First-principles data

compound & space group & system & functional & remark & result & expt. \\
\hline
TlBiSeTe & R3m & - & PET-OMAD-S (machine-learned potential) & - & modulus of rigidity (Hill average) 17.71 GPa; polycrystalline Young's modulus (Hill) 45.39 GPa; elastic stiffness coefficient c$_{11}$ 64.46 GPa; elastic stiffness coefficient c$_{12}$ 21.83 GPa; elastic stiffness coefficient c$_{13}$ 26.43 GPa; elastic stiffness coefficient c$_{33}$ 39.94 GPa & - \\
CuPt-ordered InAlP2 & R3m & (11-20) surface, 8.0 Å film & DFT (LDA) & - & theoretical energy band gap 1.35 eV & Al0.5In0.5P (alloy, F-43m): smallest direct gap 2.69 eV (film, 5 K) \\
Sb$_2$S$_3$ & R$\bar{3}$m & two-dimensional structure, 2 layers & PBE+D3(BJ) & - & ionization energy 5.62 eV & - \\
TiVSi4 & F222 & - & PET-OMAD-S (machine-learned potential) & - & mean atomic volume 13.1 Å^3/atom & - \\
α-cristobalite SiO2 & P43212 & (001) surface, 8.6 Å film & DFT-r2SCAN & - & theoretical minimum direct energy gap 4.375 eV & bulk SiO2 (P42/mnm): optical gap 8.75 eV (single crystal, 290 K, optical absorption threshold) \\
VGeO$_4$ & Cmmm & (0 1 0) face, 6.4 Å film & MACE-MPA-0 (machine-learned potential) & - & E$_{surf}$ 0.43 J m-2 & - \\
GeSi2N4 & Pm & neutral N vacancy (site 4 of 8), 28-atom cell, from the pure elements & DFT-PBEsol & - & defect formation energy 2.58 eV & - \\
WMoS$_2$Se$_2$ & P3m1 & point defect $\mathrm{V_{Mo}}^{0}$ (next to 6 Se), 36-atom cell, from the pure elements & r²SCAN+rVV10 & - & defect formation energy 5.72 eV & - \\
SiGe & Pmma & (1 0 0) face, 9.8 Å film, hydrogen-capped & DFT-r2SCAN & doubtful: it includes the strain energy of another functional's geometry & surface energy referenced to the bulk and molecular H$_2$ 0.238 J m-2 & - \\
In$_2$AlN$_3$ & P3m1 & point defect $\mathrm{Hg_{Al}}$, 1 in 4 & DFT-HSE06 & - & theoretical widest gap in the density of states around E$_F$ 0.447 eV; theoretical energy gap between occupied and unoccupied states 0.447 eV; net spin magnetization integrated over the cell 1 μB; largest single-site spin moment (m$_{max}$) 0.444 μB & - \\
Fe2P-type Pt2Ge & P-62m & - & DFT-PBEsol & - & unit-cell parameter a 6.764 Å; unit-cell edge length c 3.456 Å; theoretical density 16.84 g/cm^3; average nearest-neighbor distance 2.486 Å; smallest interatomic separation 2.435 Å & a = 6.68, c = 3.53 Å (Fe2P type) \\
Hf$_2$Zr$_2$CN$_3$ & R3m & (11$\bar{2}$0) face, 6.4 Å film & DFT-PBE & doubtful & D(E) averaged from about 0.2 eV below to about 0.2 eV above E$_F$ 0.467 states/eV per atom & - \\